PBEsol+SOC run on C5 Ti8 in R-3m finished: mean density of states in a window of roughly ±0.4 eV centred on EF = 0.505 states/eV per atom
MACE-MPA-0 (machine-learned potential) run on K1 O6 Sn2 Y1 in P4/mmm finished: arithmetic mean of the Voigt and Reuss shear moduli = 87.69 GPa, VRH-averaged elastic modulus E = 220.8 GPa, elastic stiffness c11 = 279.8 GPa, elastic stiffness c12 = 72.85 GPa, elastic stiffness c13 = 91.48 GPa, elastic stiffness c33 = 308.8 GPa
PW91 run on Si7C in P3m1, +0.8% uniaxial strain along [11-20] (remark: doubtful: it includes the strain energy of another functional's geometry) finished: energy difference ΔE with respect to the unstrained lattice = 0.373 meV/atom
DFT-PBEsol run on Ni1 Pd2 Ru1 Si4 in Pm finished: density = 7.465 g cm⁻³, ⟨dNN⟩ = 2.369 angstrom, lattice parameter along the a axis = 5.607 angstrom, length of lattice vector b = 3.116 angstrom, lattice parameter c = 6.175 angstrom, conventional unit cell angle β = 90.48 degrees
PBE+D3(BJ) run on S3 Se1 Sn1 W1 in P3m1 finished: formation energy per atom = -0.42 eV atom⁻¹
DFT-PBEsol run on CsCl-type CuZr finished: density = 7.662 g cm⁻³, ⟨dNN⟩ = 2.793 angstrom, lattice parameter along the a axis = 3.225 angstrom, smallest separation between any copper atom and another atom = 2.793 angstrom; vs experimental value: a = 3.262 Å (experimental value quoted from Pearson's handbook); CuZr (amorphous, metallic glass): density 7.33 g/cm³
SevenNet-l3i5 (machine-learned potential) run on Au2 Ca1 S4 Zr1 in Pc finished: bulk modulus K = 42 GPa
PET-MAD-S 1.6 (machine-learned potential) run on Ag3 K1 Se2 in C2/m, (010) in-plane biaxial strain of +1.6% finished: V/N = 24.8 A^3/atom; vs experimental value: unstrained Ag3 K1 Se2 (C2/m): volume 23.98 Å³/atom (diffraction)